Computed values

Task: estimate the RS-DDH result for GeMgN2 (space group I-42d) (at 6 GPa).
Answer: theoretical minimum vertical band gap 4.537 eV
When GeMgN2 (Pna21) is measured, the band gap is 4.28 eV (film, optical transmittance).

Task: estimate the AK13 result for RbYLuF7 (space group Amm2) (on the lattice of CsYLuF7).
Answer: theoretical minimum vertical band gap 8.053 eV

Q: What does HISS give for Ca2SnO4 (space group Pbam) (-1.5% biaxial strain in the (001) plane)?
A: The theoretical minimum vertical band gap is 5.729 eV, the E_strained − E_unstrained is 5.264 meV per atom and the average in-plane stress (tensile positive) is -4.451 GPa.
As measured, unstrained Ca2SnO4 (Pbam) has a band gap of 5.05 eV.

Task: estimate the mBJ result for Cd2S3Se3Zn4 (space group P3m1).
Answer: theoretical minimum vertical band gap 2.111 eV